Calculated properties

Task: estimate the HSE06 result for Zn3BeSi2O8 (space group R3).
Answer: computed minimum vertical gap between the valence and conduction bands 5.35 eV

Q: What does r²SCANh give for BeZnP4 (space group C2221)?
A: The computed minimum vertical gap between the valence and conduction bands is 2.20 eV and the theoretical density is 3.05 g/cm³.

Q: What does r²SCAN0 give for Sr2MgF6 (space group P-3m1)?
A: The computed minimum vertical gap between the valence and conduction bands is 11.08 eV and the theoretical density is 4.70 g/cm³.

Task: estimate the HSE06 result for LiInSi (space group F-43m).
Answer: computed minimum vertical gap between the valence and conduction bands 1.20 eV

Q: What does HSE06 give for Cs2AgSbSe4 (space group Fddd)?
A: The computed minimum vertical gap between the valence and conduction bands is 1.86 eV and the computed E_g^SOC is 1.83 eV.

Task: estimate the HSE06 result for MgAl4SiP6 (space group P-42_1m).
Answer: computed minimum vertical gap between the valence and conduction bands 2.21 eV

Task: estimate the r²SCANh result for Pb4La4Ti7O24 (space group Cmce).
Answer: computed minimum vertical gap between the valence and conduction bands 3.14 eV, computed E_g^SOC 2.58 eV, theoretical density 6.90 g/cm³ and formation energy ΔE_cp relative to the most competing phases 25 meV per atom

Task: estimate the HSE06 result for ScGa2O4 (space group C2/m).
Answer: computed minimum vertical gap between the valence and conduction bands 4.46 eV and theoretical density 4.14 g/cm³

Task: estimate the HSE06 result for Ag2NOF7 (space group P1).
Answer: computed minimum vertical gap between the valence and conduction bands 2.99 eV

Task: estimate the HSE06 result for ZnIn4SnN6 (space group P21).
Answer: computed minimum vertical gap between the valence and conduction bands 0.91 eV

Task: estimate the HSE06+D3 result for Sc2TeS2 (space group Immm).
Answer: computed minimum vertical gap between the valence and conduction bands 2.00 eV, theoretical density 3.93 g/cm³ and formation energy ΔE_cp relative to the most competing phases 43 meV per atom

Q: What does r²SCANh give for KLiSn2Te3 (space group P4/nmm)?
A: The computed minimum vertical gap between the valence and conduction bands is 0.88 eV, the theoretical density is 4.81 g/cm³ and the formation energy ΔE_cp relative to the most competing phases is 56 meV per atom.

Task: estimate the r2SCAN result for Hf2TiO6 (space group Pbcn).
Answer: computed minimum vertical gap between the valence and conduction bands 3.64 eV

Task: estimate the HSE06 result for CdAlSbSe (space group R3m).
Answer: computed minimum vertical gap between the valence and conduction bands 1.27 eV

Q: What does HSE06 give for Ag3Sn5P6 (space group I-43m)?
A: The computed minimum vertical gap between the valence and conduction bands is 1.00 eV.

As measured, La4Ti3O12 (R-3) has a band gap of 3.9 eV (powder, diffuse reflectance).
Task: estimate the HSE06 result for La4Ti3O12 (space group R-3).
Answer: computed minimum vertical gap between the valence and conduction bands 4.57 eV

Task: estimate the HSE06 result for CsGaS2-mC16 (space group C2/c).
Answer: computed minimum vertical gap between the valence and conduction bands 4.44 eV and computed E_g^SOC 4.42 eV

Experimentally, TeO2 (alpha-TeO2 (paratellurite), P41212) has a smallest direct gap of 3.79 eV (powder, diffuse reflectance spectroscopy). Experimentally, TeO2 (amorphous) has an optical gap of 3.37 eV. Experimentally, TeO2 (paratellurite, P41212) has a density of 5.99 g/cm³ (298 K).
Q: What does HSE06 give for TeO2 (space group P3_121)?
A: The computed minimum vertical gap between the valence and conduction bands is 3.82 eV, the computed E_g^SOC is 3.64 eV, the theoretical density is 5.47 g/cm³ and the formation energy ΔE_cp relative to the most competing phases is 19 meV per atom.

Task: estimate the r2SCAN result for Zn2ZrTiN4 (space group Pc).
Answer: computed minimum vertical gap between the valence and conduction bands 1.94 eV

Task: estimate the HSE06+D3 result for SOF2 (space group Cm).
Answer: computed minimum vertical gap between the valence and conduction bands 7.47 eV, theoretical density 1.99 g/cm³ and formation energy ΔE_cp relative to the most competing phases 14 meV per atom

Task: estimate the r2SCAN result for LiBa4AgRe2N8 (space group Pm).
Answer: computed minimum vertical gap between the valence and conduction bands 1.88 eV

Q: What does HSE06 give for Mg3ZnO2(NO3)(OH)3 (space group P21)?
A: The computed minimum vertical gap between the valence and conduction bands is 3.74 eV.

Q: What does HSE06 give for K2BeGeS4 (space group C2)?
A: The computed minimum vertical gap between the valence and conduction bands is 4.02 eV.

Q: What does HSE06 give for CaGe3Se4 (space group R3)?
A: The computed minimum vertical gap between the valence and conduction bands is 1.63 eV, the computed E_g^SOC is 1.60 eV, the theoretical density is 4.66 g/cm³ and the formation energy ΔE_cp relative to the most competing phases is 52 meV per atom.